First-principles data

With Tersoff (force field), we obtain for ordered Ge0.375Si0.625 (Amm2, no. 38) (under biaxial strain of +2% in the (100) plane) a lowest optical phonon at the zone centre (negative if imaginary) of 124.4 cm⁻¹.
With DFT (PBEsol), we obtain for Y2NiAlO6 (R-3, no. 148) (under biaxial strain of -1% in the (0001) plane) a volume of 10.1 Å³/atom.
Calculations on Hf2ZrSSe5 (P3m1, no. 156) with MACE-MPA-0+D3(BJ) (machine-learned potential) yield a lowest optical phonon at the zone centre (negative if imaginary) of 17.77 cm⁻¹.
Calculations on W4C3 (R-3m, no. 166) (at the lattice parameters of Nb4C3) with DFT (PBEsol) yield a density of states within about 0.2 eV of the Fermi level of 0.630 states/eV per atom.
With SCAN, we obtain for PtPdSi2 (Pmn2_1, no. 31) (-3% axial strain in the [100] direction) a calculated band gap of 0.00 eV.
With DFT-LDA, we obtain for SnGe2O6 (C222, no. 21) a mean electron mass of 0.39 m_e.
With WC, we obtain for FePtNi2 (Pmmm, no. 47) (under biaxial strain of +0.8% in the (001) plane) a net moment of 1.08 μB/atom.
Calculations on wurtzite GaN (P63mc) with DFT (PBE) yield a volume of 12.1 Å³/atom. In the lab, GaN (P63mc) shows a volume of 11.52 Å³/atom (diffraction).
Calculations on ordered AgCuSe0.5Te0.5 (P4mm, no. 99) with r2SCAN meta-GGA yield a volume of 18.9 Å³/atom.
Calculations on NiCo2S4 (Fd-3m, no. 227) (under biaxial strain of -1.2% in the (110) plane) with PET-OMat-S (machine-learned potential) yield a volume of 14.4 Å³/atom.
With DFT (PBEsol), we obtain for LiTiV2O6 (Cm, no. 8) (under biaxial strain of -0.8% in the (100) plane) a volume of 10.2 Å³/atom.
Calculations on ZnTiO3 (Pna2_1, no. 33) (+3% (001) biaxial strain, out-of-plane dimension fixed) with DFT (PBE) yield an energy relative to the unstrained cell of 15.70 meV/atom and a mean in-plane stress, positive in tension of 8.341 GPa.
Calculations on WSeTe (Cm, no. 8) with rVV10 yield a mean electron mass of 0.59 m_e.
With DFT (PBEsol), we obtain for CsRbSiBrI5 (Imm2, no. 44) (under biaxial strain of +1.6% in the (001) plane) an energy relative to the unstrained cell of 0.778 meV/atom and a mean in-plane stress, positive in tension of 0.209 GPa.
Calculations on AlB3P4 (P-43m, no. 215) (+0.5% axial strain in the [111] direction) with GFN1-xTB (tight binding) yield a volume of 14.4 Å³/atom.
With DFT (PBE), we obtain for Ga2Al2N3Sb (P3m1, no. 156) a density of states within about 0.2 eV of the Fermi level of 0.161 states/eV per atom.
Calculations on ordered Sr0.5Ca0.5SnO3 (P4/mmm, no. 123) with DFT (PBEsol) yield a density of 5.803 g/cm³, a mean distance to the nearest neighbour of 2.186 Å, a lattice constant a of 5.715 Å, a lattice constant c of 4.040 Å and a mean distance from the Sn site to its 6 nearest neighbours of 2.020 Å.
Calculations on B2NP (R3m, no. 160) with HSEsol yield a calculated band gap of 1.05 eV.
With r2SCAN meta-GGA, we obtain for CsCl-type TlI an energy of formation of -0.85 eV/atom. Measurements on TlI (Cmcm) find a formation enthalpy of -123.8 kJ/mol (298 K).
Calculations on TiWO5 (I4mm, no. 107) with SevenNet-l3i5 (machine-learned potential) yield a volume of 18.1 Å³/atom.
With MACE-MPA-0 (machine-learned potential), we obtain for HfTa2C3 (I4/mmm) a volume of 11.6 Å³/atom.
Calculations on Mg4CdZnAs4 (Pm) (-0.5% biaxial strain in the (100) plane) with DFT (PBE) yield a hole mass (harmonic mean over directions) of 0.272 m_e.
Calculations on Sr2TiSnO6 (Pmm2, no. 25) with MACE-MPA-0 (machine-learned potential) yield an energy of formation of -2.81 eV/atom.
Calculations on TaSnSe4 (P2/m, no. 10) (+3% axial strain in the [001] direction) with r2SCAN meta-GGA yield a density of states at the Fermi level of 0.473 states/eV per atom.